DFT results

LaMo5O8(011) slab (P21/c); r2SCAN (remark: on (011), with the saddle 0.05 eV below the gas); dissociative adsorption barrier of gas-phase H2 (r2SCAN): 0 eV
BaIn (Cmcm); r2SCAN; bulk modulus K: 24 GPa
Sr2AgO2Cl (R-3m); r2SCAN; D_calc: 4.38 g/cm3; decomposition energy (negative if stable): -5 meV atom⁻¹; cohesive energy E_c: 4.53 eV atom⁻¹
Ta2Pd5Pt5 (C2/m); r2SCAN; D_calc: 16.88 g/cm3; decomposition energy (negative if stable): -12 meV atom⁻¹; cohesive energy E_c: 5.94 eV atom⁻¹; Fermi-level density of states: 0.45 per eV per atom
Ta4Nb2C5(10-1) slab (C2/m); RPBE; ΔE_H (RPBE): -0.29 eV; OH adsorption energy (RPBE): -0.875 eV; ΔE_H* − ΔE_OH* from RPBE: 0.59 eV
Hg3Te2Se (Cc); r2SCAN+rVV10; total magnetic moment per atom: 0.00 μ_B/atom
Ba2LuSbO6 (Fm-3m); HSE06; computed lowest direct bandgap: 5.41 eV; computed electronic band gap E_g with SOC included: 5.41 eV
Na2PdF5 (C2/c); r2SCAN+rVV10; D_calc: 3.75 g/cm3; decomposition energy (negative if stable): 7 meV atom⁻¹; cohesive energy E_c: 3.69 eV atom⁻¹
Ag2GeS3 (Cmc21); r2SCAN; volume: 22.4 Å³ per atom [measured: volume 22.06 Å³/atom (diffraction)]
Y4Al2O9 (P21/c); HSE06; computed band gap: 6.04 eV
C6Te2F12(30-2) slab (P21/c); r2SCAN+rVV10; surface energy γ: 0.13 J/m²
BaIn2P2 (P63/mmc); r2SCAN; bulk modulus K: 53 GPa
enargite-type Cu3SbS4; r2SCAN; D_calc: 4.73 g/cm3; decomposition energy (negative if stable): 21 meV atom⁻¹; cohesive energy E_c: 3.56 eV atom⁻¹; Fermi-level density of states: 0.03 per eV per atom [measured: Cu3SbS4 (famatinite, I-42m): density 4.687 g/cm³ (299 K, X-ray density)]
Cu3SbSe4 (Pmn21), neutral Cu vacancy defect; r2SCAN; vacancy-induced change in total magnetic moment: 0.00 μB
Ca2Nb2O7 (Fd-3m); HSE06; total magnetic moment per atom: 0.00 μ_B/atom
V8C7 (P4332), P at infinite dilution; r2SCAN; solution enthalpy ΔH_sol of phosphorus: 1.80 eV; solution energy of P referenced to its chemical potential at saturation: 2.50 eV; change in supercell volume due to one P atom: 10.1 Å3